| crystal | space group | case | method | remark | ω_max(Γ) [cm^-1] | measured |
|---|---|---|---|---|---|---|
| C2H4Sb4 | Cc, No. 9 | at 1.5 GPa | r2SCAN+D3(BJ) | without LO-TO splitting | 3039 | - |
| C4H4N8 | P2_1/c, No. 14 | at 6 GPa | r2SCAN+D3(BJ) | without LO-TO splitting | 3338 | - |
| AlGa4N2P3 | R3m, No. 160 | - | PET-OMat-S (machine-learned potential) | without LO-TO splitting | 597 | - |
| Mg2SnTe4 | I-42m, No. 121 | - | SevenNet-l3i5+D3(BJ) (machine-learned potential) | doubtful: it relaxed to a cell whose proportions differ from the given one's by over 8%; without LO-TO splitting | 247 | - |
| PbS4SnZn2 | Pmmm, No. 47 | - | PET-MAD-S 1.6 (machine-learned potential) | without LO-TO splitting | 273 | - |
| AgCo4FeGa2 | P4/mmm, No. 123 | - | MACE-MPA-0 (machine-learned potential) | without LO-TO splitting | 253 | - |
| BaO6PbTa2 | P4/mmm, No. 123 | - | MACE-MPA-0 (machine-learned potential) | without LO-TO splitting | 498 | - |
| N5VW3 | Cm, No. 8 | - | MACE-MPA-0 (machine-learned potential) | doubtful: it relaxed to a cell whose proportions differ from the given one's by over 8%; without LO-TO splitting | 526 | - |
| MgSb2O6 | P-421m | - | SevenNet-0 (machine-learned potential) | without LO-TO splitting | 772 | - |
| Sr5N2Se2 | C2/m | - | MACE-MPA-0 (machine-learned potential) | without LO-TO splitting | 318 | - |
| AlCoFe | I4mm, No. 107 | - | SevenNet-0 (machine-learned potential) | doubtful: it relaxed to a cell whose proportions differ from the given one's by over 8%; without LO-TO splitting | 337 | - |
| AlCa5Cd4 | P4/mmm, No. 123 | - | PET-OMAD-S (machine-learned potential) | without LO-TO splitting | 211 | - |
| NaO8P3 | C2/m, No. 12 | - | MACE-MPA-0 (machine-learned potential) | without LO-TO splitting | 1236 | - |
| rubidium hexafluorosilicate | Fm-3m, No. 225 | - | PBEsol | without LO-TO splitting | 717 | highest zone-centre phonon 732 cm⁻¹ (powder, infrared absorption in Nujol mull) |
| HfTi2Cu | P4/mmm | - | PBEsol | without LO-TO splitting | 229 | - |
| Ge4Mg4SSe4Te3 | P1, No. 1 | - | PET-OMat-S (machine-learned potential) | without LO-TO splitting | 269 | - |
| C28H18N2O2 | P2_1/c, No. 14 | at 4.5 GPa | r2SCAN+D3(BJ) | without LO-TO splitting | 3514 | C28H18N2O2 (P21/c) at ambient pressure: highest zone-centre phonon 3376 cm⁻¹ (powder, infrared absorption in KBr) |
| AlCu2GaY | I4mm, No. 107 | - | SevenNet-l3i5 (machine-learned potential) | without LO-TO splitting | 307 | - |
| Bi2S2Se | R-3m | - | rev-vdW-DF2 | without LO-TO splitting | 248 | - |
| Au2Lu | P6/mmm, No. 191 | uniaxial strain ∥ [0001]: +1.2% | r2SCAN | without LO-TO splitting | 155 | - |
| As2B3GaNP | Cm, No. 8 | - | PBEsol | without LO-TO splitting | 820 | - |
| TiNbRh6Tl4 | Cmmm | - | PBEsol | without LO-TO splitting | 303 | - |
| alpha-quartz silica | P3_121, No. 152 | - | PBEsol | without LO-TO splitting | 1140 | highest zone-centre phonon 1157 cm⁻¹ (1.5 K, infrared reflectivity fit) |
| Fe8Hf3Zr | R3m, No. 160 | - | PET-OMat-S (machine-learned potential) | without LO-TO splitting | 337 | - |
| InS2Y | R-3m, No. 166 | - | PET-MAD-S 1.6 (machine-learned potential) | without LO-TO splitting | 267 | - |
| GeHf5N8 | F-43m | - | PET-OMAD-S (machine-learned potential) | without LO-TO splitting | 810 | - |
| Nb4PtRu5 | C2/m, No. 12 | - | PBEsol | without LO-TO splitting | 246 | - |
| C28H16S2 | P2_1/c, No. 14 | at 6 GPa | PET-OMAD-S+D3(BJ) (machine-learned potential) | without LO-TO splitting | 3201 | - |
| C16H8Br2As2O2 | P2_1/c, No. 14 | - | r2SCAN+D3(BJ) | doubtful: the cells may differ in a second way, such as a distortion that only some of them made, so their differences needn't come from the stated change; without LO-TO splitting | 3630 | - |
| AlPd5 | Cmmm, No. 65 | - | EAM (force field) | without LO-TO splitting | 273 | - |
| CHfSiZr | R3m, No. 160 | - | SevenNet-l3i5 (machine-learned potential) | without LO-TO splitting | 516 | - |
| AgAlCuNi | Pmmm, No. 47 | - | PET-OMat-S (machine-learned potential) | without LO-TO splitting | 272 | - |